formula	functional	volume [A^3/atom]	measured
CsCl-type PdCu	EAM (force field)	13.7	volume 13.34 Å³/atom (diffraction)